Computed values

Task: estimate the r²SCAN result for orthorhombic Na2Si2O5 [Ccc2] (ε_biax = -0.5% in the (001) plane).
Answer: theoretical band gap 5.08 eV

Task: estimate the rev-vdW-DF2 result for Ge2Ga2O5 [P-3m1].
Answer: theoretical band gap 0.71 eV

Task: estimate the HSE06@PBE result for a sheet of PbI2.
Answer: theoretical band gap 3.20 eV

Q: What does B3PW91 give for InS [P-6m2] (-1.5% biaxial strain in the (0001) plane)?
A: The theoretical band gap is 2.17 eV.
Experiment gives unstrained InS (orthorhombic, Pnnm) a band gap of 2.11 eV (single crystal, 10 K, optical absorption).

Task: estimate the HSEsol result for tetragonal Hf2Cu2RbCsN4 [I-42m] (ε_biax = +1.5% in the (001) plane, all other strains zero).
Answer: theoretical band gap 1.02 eV

Q: What does HSE06@PBE give for orthorhombic Cd2SeSO8 [Amm2] (ε_biax = +0.8% in the (001) plane)?
A: The theoretical band gap is 3.86 eV.

Task: estimate the GW (G0W0@LDA) result for CuAu-ordered Ga2AsP [P-4m2] (ε_biax = -1.5% in the (001) plane).
Answer: theoretical band gap 1.55 eV
Experiment gives unstrained Ga2AsP (alloy, F-43m) a band gap of 2.0 eV (300 K).

Task: estimate the r²SCAN result for orthorhombic VNa3As2Cl2 [Fmm2].
Answer: theoretical band gap 0.72 eV

Task: estimate the HSE06 result for CuAu-ordered Ga2AsSb.
Answer: theoretical band gap 0.46 eV
In experiments on GaAs0.5Sb0.5 (alloy, F-43m), the band gap is 0.81 eV.

Task: estimate the HSE06 result for a sheet of WTe2.
Answer: theoretical band gap 1.67 eV

Q: What does HSE06@PBE give for W2SeTe3 [P3m1]?
A: The theoretical band gap is 1.03 eV.

Task: estimate the GW (G0W0@PBE) result for wurtzite SiGe.
Answer: theoretical band gap 0.92 eV
Experiment gives Si0.5Ge0.5 (alloy, amorphous) an optical gap of 1.45 eV (film, hydrogenated a-Si,Ge:H, about 50 at.% Ge, glow discharge, Tauc plot).